Simulation summary

beta-TeO2 [Pbca], -4.5% biaxial strain in the (001) plane, other dimensions held by RS-DDH → calculated E_g 3.5 eV; vs observed: unstrained TeO2 (Pbca): optical gap = 3.7 eV (optical absorption)
SnNb2O6 [C2/c] by r2SCAN+rVV10 → calculated E_g 1.9 eV; vs observed: band gap = 2.3 eV
NaSnAs [#186] by hybrid DFT (HSE06) → calculated E_g 0.7 eV; vs observed: band gap = 0.65 eV (powder, diffuse reflectance)
Ru3Mo3Ni2 [#99], lattice parameters set to W3Mo3Ni2 values by hybrid DFT (HSE06) → calculated E_g 0.0 eV
Sn2H2Cl4 [P21/c], +2% biaxial strain in the (001) plane, other dimensions held by hybrid DFT (HSE06) → calculated E_g 4.4 eV
ordered Sc0.6In0.4N [#71], -1.5% equibiaxial strain in (100) by HSEsol → calculated E_g 2.0 eV
RbSbF4 [#5] by DSH → calculated E_g 8.1 eV
CrRu2Rh6 [#12], +1.2% equibiaxial strain in (001) by HSEsol → calculated E_g 0.0 eV
Ag2PbSiO4 [#82], at p = 8 GPa by GW (G0W0@PBEsol) → calculated E_g 2.0 eV
HfGeN2O [#9] by evGW0@PBEsol → calculated E_g 5.0 eV
IrMgIn3 [#221] by hybrid DFT (HSE06) → calculated E_g 0.0 eV
KGdTe2 [#166], under uniaxial strain of +1.5% in the [1-100] direction by ωB97X → calculated E_g 5.9 eV